DFT results

- Fe2BP3O12 (P63/m): RPBE enthalpy of formation -1.82 eV per atom
- rock-salt RbCl (Fm-3m): HSEsol G (polycrystalline average) 8.66 GPa, isotropic modulus of elasticity E 22.2 GPa, isotropic Poisson's ratio 0.283, c11 40.2 GPa, c12 5.6 GPa, c13 5.6 GPa [experiment: shear modulus 7.63 GPa, Young's modulus 19.73 GPa (NaCl structure, polycrystal, 298 K, Voigt-Reuss-Hill average of single-crystal constants, from single-crystal elastic constants), Poisson's ratio 0.268 (298.15 K), C11 36.4 GPa (295 K), C12 6.2 GPa (single crystal, 300 K)]
- CdCl2-type NiI2 (R-3m, No. 166): revTPSS (remark: it relaxed far from the starting structure) net magnetic moment μ 0.67 μ_B/atom
- ErPO4 (I4_1/amd, No. 141): vdW-DF3-opt2 average volume per atom 11.7 Å³/atom [experiment: volume 11.73 Å³/atom (diffraction)]
- B2 CsCl: HSE06+D3 static dielectric constant 7.2 [experiment: static permittivity 7.2]
- Ag7PbP3S12 (P2_1/c, No. 14): r²SCAN+rVV10 enthalpy of formation -0.30 eV per atom
- FeGa3 (P42/mnm): r²SCANh enthalpy of formation 0.00 eV per atom [experiment: formation enthalpy -99.2 kJ/mol (powder, 298 K, direct synthesis calorimetry)]
- HgTe (F-43m): r2SCAN meta-GGA cohesive energy per atom 1.57 eV per atom [experiment: cohesive energy 1.6 eV per atom (298 K)]
- cubic BaTiO3 (Pm-3m, No. 221): vdW-DF-cx average volume per atom 12.6 Å³/atom [experiment: volume 12.86 Å³/atom (diffraction)]
- Ta2AlC MAX phase (P6_3/mmc, No. 194): r²SCAN0 (remark: the same as without the splitting, since it is a metal in r²SCAN0) highest Γ-point phonon frequency including LO-TO splitting 695 cm⁻¹
- CsYZnSe3 (Cmcm, No. 63): BLYP a-axis lattice constant 4.282 Å, unit-cell parameter b 16.693 Å, lattice parameter c 11.261 Å [experiment: a = 4.141, b = 15.815, c = 10.928 Å (153 K, diffraction, on the paper's own axes)]
- SbTeI (C2/m, No. 12): r²SCAN, corrected for spin-orbit coupling enthalpy of formation -0.25 eV per atom [experiment: formation enthalpy -55.9 kJ/mol (at 298 K, by electromotive force measurements)]
- MnPd (Pm-3m, No. 221): vdW-DF3-opt2 average volume per atom 14.2 Å³/atom [experiment: volume 15.63 Å³/atom (diffraction)]
- KAg2SbS4 (I-42m, No. 121): HSE06 hybrid DFT theoretical band gap 1.73 eV
- BaCuSF (P4/nmm, No. 129): revPBE+D3 theoretical band gap 1.65 eV [experiment: band gap 3.2 eV (298 K, bulk sample, undoped)]
- colquiriite LiCaAlF6: AM05 G (polycrystalline average) 36.5 GPa, isotropic modulus of elasticity E 92.6 GPa, isotropic Poisson's ratio 0.268, c11 112 GPa, c12 38.6 GPa, c13 48.2 GPa [experiment: Young's modulus 96 GPa (trigonal, 300 K)]
- pyrope garnet Mg3Al2Si3O12, at the r²SCAN equilibrium geometry: LC-ωPBE theoretical direct band gap 12.86 eV [experiment: band gap 8.7 eV (pyrope, 300 K, normal-incidence specular reflectance)]
- Zn3P2S8 (P-4n2): r2SCAN meta-GGA theoretical band gap 2.73 eV [experiment: band gap 3.12 eV (optical)]
- rutile ZnF2: revPBE G (polycrystalline average) 31.7 GPa, isotropic modulus of elasticity E 84.2 GPa, isotropic Poisson's ratio 0.329, c11 95.5 GPa, c12 62.1 GPa, c13 71.7 GPa [experiment: shear modulus 39.4 GPa, Poisson's ratio 0.334 (rutile, 296 K, Hill average from single-crystal elastic constants, ultrasonic pulse), C11 125.5 GPa, C12 91.8 GPa, C13 83 GPa]
- KBO2 (R-3c, No. 167): r2SCAN meta-GGA a-axis lattice constant 12.755 Å, lattice parameter c 7.241 Å [experiment: a = 12.77, c = 7.35 Å]
- CdCl2-type NiCl2 (R-3m): PBE+U (remark: of the electrons alone, at long wavelengths) RI 1.78, double refraction 0.332
- pyrite-type PtSb2: revPBE+D3 G (polycrystalline average) 64.3 GPa, isotropic modulus of elasticity E 164 GPa, isotropic Poisson's ratio 0.279, c11 244 GPa, c12 64.3 GPa, c13 64.3 GPa [experiment: C11 260 GPa (pyrite, single crystal, 298 K, ultrasonic pulse-echo), C12 68 GPa (pyrite, single crystal, 298 K, ultrasonic pulse-echo)]
- RbPSe6 (Pca2_1, No. 29), r2SCAN+rVV10 optimized structure: G0W0 and the Bethe-Salpeter equation, for the lowest exciton, which may be dark or indirect theoretical optical gap 2.62 eV
- BaMnO3 (P6_3mc, No. 186): optB88-vdW local spin moment on Mn 2.19 Bohr magnetons [experiment: BaMnO3 (hexagonal, P63/mmc): ordered moment 3 μB (for Mn, 1.8 K)]